Simulation summary

Formula & Symmetry & Case & Theory & Remark & Mean atomic volume [Å³/atom] & experiment \\
\hline
Rh4Fe & R-3m & at 8 GPa & r2SCAN & doubtful & 13 & - \\
Ir3RuO8 & R-3 & - & SevenNet-0 (machine-learned potential) & - & 10 & - \\
Au2As2SeS & Pc & - & r2SCAN+D3(BJ) & - & 23 & - \\
HfAgGe2 & P4/nmm & - & PET-MAD-S 1.6 (machine-learned potential) & - & 18 & - \\
C11H7N & P2_1 & - & rVV10 & - & 10 & volume 10.20 Å³/atom (100 K, diffraction) \\
Pt2Zr2O & P4/mmm & - & PBEsol & - & 16 & - \\
Mg2BeCd3Te6 & P3m1 & - & r2SCAN & - & 33 & - \\
Cd5STe4 & Imm2 & - & r2SCAN & - & 33 & - \\